First-principles data

At the GGA-PBEsol level, Na2VS2F in C2/m (+3.38% shear strain between [010] and [100]) shows a nearest-neighbor distance averaged over all atoms of 2.353 Å, a shortest V–X distance (X in the first shell) of 2.384 Å and a maximum first-shell bond length around vanadium of 2.410 Å.
According to WC, wurtzite BeO in P63mc (+5.4% shear strain between [11-20] and [1-100]) has a strain energy of 9.573 meV per atom and a shear stress σ$_{s}$ of 8.107 GPa.
According to r²SCAN, MgHg$_{4}$Zn$_{3}$Te$_{8}$ in P3m1, No. 156 has an E$_{f}$ of -0.42 eV atom⁻¹.
According to r²SCAN, Zr$_{7}$AlN$_{2}$ in Fm-3m, No. 225 has a N(E) within ~0.2 eV of E$_{F}$ of 0.833 states/eV per atom, a Hill shear modulus of 62.72 GPa, a VRH Young's modulus of 164.4 GPa, a C$_{11}$ of 225.7 GPa, a C$_{12}$ of 104.2 GPa and a C$_{44}$ of 64.07 GPa.
According to HSE, HfTaV$_{2}$Ge$_{2}$ in P4mm, No. 99 has an atomic volume of 15.7 Å³ per atom.
According to GGA-PBEsol, Nb$_{4}$Ga$_{3}$ in P6/mmm, No. 191 (-0.5% strain applied along the [1-100] axis) has an atomic volume of 16.0 Å³ per atom.
According to SCAN, CdPt4PdSb in P4/mmm (remark: doubtful: it includes the strain energy of another functional's geometry) has an E$_{f}$ of -0.34 eV atom⁻¹.
At the HSE level, TiO$_{2}$ (titanium dioxide) in Fd-3m, No. 227 shows a Debye temperature Θ$_{D}$ from the average sound velocity of 379.1 K. In experiments on TiO2 (tetragonal), the Debye temperature is 760 K (single crystal).
At the LDA level, MgAl2Se4 in Ima2 (Ima2 order) (remark: doubtful: it includes the strain energy of another functional's geometry) shows an E$_{f}$ of -0.95 eV atom⁻¹.
According to PET-OMat-S (machine-learned potential), Li2MgSiTe4 in I-4 (on the lattice of Li2MgGeTe4) has a bulk modulus of 23 GPa.
According to revTPSS, SnNbSe$_{4}$ in C2/m, No. 12 has a N(E) within ~0.2 eV of E$_{F}$ of 0.456 states/eV per atom.
At the HSE level, GaVO$_{4}$ (gallium vanadate) in Cmcm, No. 63 (+0.75% strain applied along the [100] axis) shows a calculated E$_{g}$ of 4.80 eV.
According to HSE, InAl$_{4}$As$_{4}$Sb in R3m, No. 160 (+1% biaxial strain parallel to (0001), zero out-of-plane strain) has a nearest-neighbor distance averaged over all atoms of 2.507 Å, a shortest As–X distance (X in the first shell) of 2.454 Å and a maximum first-shell bond length around arsenic of 2.651 Å.
According to r²SCAN, CoSn in C2/m, No. 12 has an atomic volume of 16.1 Å³ per atom.
According to r²SCAN, AlB2-type tantalum diboride in P6/mmm, No. 191 (+2.4% [0001]/[11-20] shear strain) has a N(E) within ~0.2 eV of E$_{F}$ of 0.320 states/eV per atom, a Fermi velocity averaged over the Fermi surface of 9.057 10⁵ m/s, a strain energy of 3.742 meV per atom and a shear stress σ$_{s}$ of 5.271 GPa.
According to HSEsol, MgAuSb in F-43m, No. 216 (under biaxial strain of +2% in the (001) plane) has a N(E) within ~0.2 eV of E$_{F}$ of 0.093 states/eV per atom, a strain energy of 4.993 meV per atom and an average in-plane stress (tensile positive) of 1.768 GPa.
According to r2SCAN+rVV10, Nb9AsO25 in P4/n (+3% uniaxial strain along [110]) has an atomic volume of 13.6 Å³ per atom.
According to r2SCAN+D3(BJ), C$_{5}$H$_{5}$N$_{3}$O in P-1, No. 2 (8 GPa) has an atomic volume of 7.3 Å³ per atom. As measured, C5H5N3O (P-1) at ambient pressure has a volume of 9.55 Å³/atom (10 K, diffraction).
At the r²SCAN level, Fe$_{3}$Ni$_{5}$ in R-3m, No. 166 (2.5 GPa) shows a volume strain ε$_{V}$ of -1.228 %.
At the LDA level, Ir2Co2PtAl5 in C2/m shows a N(E) within ~0.2 eV of E$_{F}$ of 0.324 states/eV per atom.
According to vdW-DF-cx, VSe (vanadium monoselenide) in Cmcm, No. 63 has a max. atomic spin moment m$_{s}$ of 2.132 Bohr magnetons.
At the SCAN+rVV10 level, Na2PbI4 in Imma (Imma order with 62% unlike pairs) shows an average electron effective mass of 0.20 m0.
At the MS-PBEl level, Ca$_{2}$HfSnPN$_{3}$ in Pm, No. 6 shows a calculated E$_{g}$ of 0.00 eV.
At the G0W0+BSE level, Na2MgHgF6 in R3 shows an E$_{b}$^exc of the direct-exciton ground state of 1.630 eV, an energy of the lowest optically active exciton of 3.801 eV and a refractive index n at 589 nm with electron-hole interaction of 1.523.
At the HSE level, TaPd$_{6}$Al in P4/mmm, No. 123 (-1% strain applied along the [001] axis) shows a N(E) within ~0.2 eV of E$_{F}$ of 0.115 states/eV per atom.
At the r2SCAN+D3(BJ) level, Sn$_{4}$S$_{5}$Te$_{3}$ in P3m1, No. 156 shows an E$_{f}$ of -0.34 eV atom⁻¹.
At the GLLB-SC level, 4H-silicon carbide in P6$_{3}$mc, No. 186 (+1.2% [1-100]/[0001] shear strain) (remark: doubtful) shows an average electron effective mass of 0.36 m0. As measured, unstrained SiC (4H, P63mc) has an electron mass of 0.36 m_e (conductivity).
At the r2SCAN+rVV10 level, Rh$_{3}$Te$_{4}$ in R-3m, No. 166 shows an E$_{f}$ of -0.27 eV atom⁻¹.
At the PET-OMat-S (machine-learned potential) level, CoPt$_{3}$Al$_{12}$ in P4/mmm, No. 123 (remark: without LO-TO splitting) shows an ω$_{max}$(Γ) of 373 1/cm.
At the SevenNet-0 (machine-learned potential) level, Ni$_{2}$SbPO$_{8}$ in Imm2, No. 44 shows an atomic volume of 10.0 Å³ per atom.
According to WC, CeCoSi in P4/nmm has a net spin moment of 0.00 μB/atom.
According to rev-vdW-DF2, Ti$_{2}$WSe$_{6}$ in C2/m, No. 12 has an atomic volume of 21.5 Å³ per atom.